Simulation summary

With r²SCAN, we obtain for indium metal (I4̄3d, cubic) a lattice constant a of 6.828 Å, a density of 7.186 g/cm³, an average nearest-neighbor distance of 3.194 Å, a smallest first-neighbour distance of indium of 3.194 Å and a distance from indium to the furthest atom in its first coordination sphere of 3.194 Å. In experiments on In (tetragonal, I4/mmm), the density is 7.29 g/cm³ (calculated from X-ray cell).
With GGA-PBEsol, we obtain for LuIr₃B₂ (P6/mmm, hexagonal) a lattice constant a of 5.391 Å, a lattice parameter c of 3.103 Å, a density of 16.43 g/cm³ and an average nearest-neighbor distance of 2.349 Å.
Calculations on IrCoAl₂ (P4/mmm, tetragonal) (uniaxially strained by +2% along [110]) with GGA-PBEsol yield a lattice constant a of 2.946 Å, a lattice parameter c of 5.759 Å, a density of 10.14 g/cm³, an average nearest-neighbor distance of 2.489 Å, a smallest first-neighbour distance of cobalt of 2.464 Å and a distance from cobalt to the furthest atom in its first coordination sphere of 2.505 Å.
Calculations on Ga₂Al₃P₄As (R3m, rhombohedral) with GGA-PBE yield a lattice constant a of 3.926 Å, a lattice parameter c of 48.08 Å, a density of 3.254 g/cm³ and an average nearest-neighbor distance of 2.393 Å.
Calculations on L12 yttrium trialuminide with GGA-PBEsol yield a lattice constant a of 4.221 Å, a density of 3.749 g/cm³ and an average nearest-neighbor distance of 2.985 Å. In experiments on YAl3 (phase not stated), the density is 3.613 g/cm³ (X-ray density).
Calculations on Ba₂TiSnO₆ (Fm3̄m, cubic) (under 4 GPa pressure) with GGA-PBEsol yield a lattice constant a of 8.042 Å, a density of 6.861 g/cm³, an average nearest-neighbor distance of 2.148 Å, a smallest first-neighbour distance of titanium of 1.962 Å, a distance from titanium to the furthest atom in its first coordination sphere of 1.962 Å and a volumetric strain of -2.251 %.
With r²SCAN, we obtain for ZrNbW2N4 (Pmm2) (-1.5% biaxial strain in the (001) plane) a lattice constant a of 2.909 Å, a lattice parameter b of 5.573 Å, a lattice parameter c of 5.167 Å, a density of 12.05 g/cm³, an average nearest-neighbor distance of 2.165 Å and a smallest first-neighbour distance of nitrogen of 2.124 Å.
With GGA-PBEsol, we obtain for InAlO3 (P63/mmc) (at 4.5 GPa) a lattice constant a of 3.232 Å, a lattice parameter c of 11.82 Å, a density of 5.894 g/cm³, an average nearest-neighbor distance of 1.926 Å, a smallest first-neighbour distance of aluminum of 1.866 Å and a distance from aluminum to the furthest atom in its first coordination sphere of 1.869 Å.
Calculations on SrSc2HfO6 (R32) with GGA-PBEsol yield a lattice constant a of 5.608 Å, a lattice parameter c of 13.69 Å, a density of 6.040 g/cm³ and an average nearest-neighbor distance of 2.036 Å.
Calculations on HfTiN₂ (C2/m, monoclinic) ((001) plane strained biaxially by +2.4%) with r²SCAN yield a lattice constant a of 10.53 Å, a lattice parameter b of 3.180 Å, a lattice parameter c of 5.333 Å, a density of 9.605 g/cm³, an average nearest-neighbor distance of 2.151 Å and a smallest first-neighbour distance of titanium of 2.125 Å.
Calculations on MnFe₄ (I4/mmm, tetragonal) ((001) plane strained biaxially by -2%) with GGA-PBE (remark: doubtful) yield a lattice constant a of 2.397 Å, a lattice parameter c of 18.14 Å, a density of 8.867 g/cm³, an average nearest-neighbor distance of 2.393 Å, a smallest first-neighbour distance of manganese of 2.397 Å and a distance from manganese to the furthest atom in its first coordination sphere of 2.493 Å.
Calculations on SnSi7C8 (Pm) (+1.5% biaxial strain in the (001) plane) with GGA-PBE yield a lattice constant a of 5.553 Å, a lattice parameter b of 3.199 Å, a lattice parameter c of 10.32 Å, a density of 3.726 g/cm³, an average nearest-neighbor distance of 1.913 Å and a smallest first-neighbour distance of tin of 2.087 Å.
With GGA-PBEsol, we obtain for zinc orthosilicate (Pbam, orthorhombic) a lattice constant a of 4.926 Å, a lattice parameter b of 9.368 Å, a lattice parameter c of 2.778 Å, a density of 5.772 g/cm³ and an average nearest-neighbor distance of 1.855 Å. Experiment gives Zn2SiO4 (willemite, R-3) a density of 4 g/cm³ (specific gravity).
Calculations on WRuO₄ (P4̄2₁m, tetragonal) ((001) plane strained biaxially by +2%) with GGA-PBEsol yield a lattice constant a of 4.854 Å, a lattice parameter c of 5.558 Å, a density of 8.850 g/cm³, an average nearest-neighbor distance of 1.951 Å, a smallest first-neighbour distance of oxygen of 1.902 Å and a distance from oxygen to the furthest atom in its first coordination sphere of 2.078 Å.
Calculations on CoSeO₃F (P2₁/c, monoclinic) with PBE+U yield a lattice constant a of 4.932 Å, a lattice parameter b of 5.284 Å, a lattice parameter c of 12.50 Å and a ∠(a, c) of the conventional cell of 107.0 degrees.
Calculations on barium hypomanganate (R3̄m, rhombohedral) (uniaxially strained by +0.5% along [0001]) with GGA-PBEsol yield a lattice constant a of 5.649 Å, a lattice parameter c of 21.35 Å, a density of 5.486 g/cm³, an average nearest-neighbor distance of 1.908 Å, a smallest first-neighbour distance of manganese of 1.676 Å and a distance from manganese to the furthest atom in its first coordination sphere of 1.698 Å. Measurements on unstrained Ba3Mn2O8 (R-3m) find a density of 5.25 g/cm³. Measurements on unstrained Ba3Mn2O8 (rhombohedral (hexagonal setting), R-3m) find a = 5.711, c = 21.444 Å (powder, 300 K, hexagonal setting, diffraction).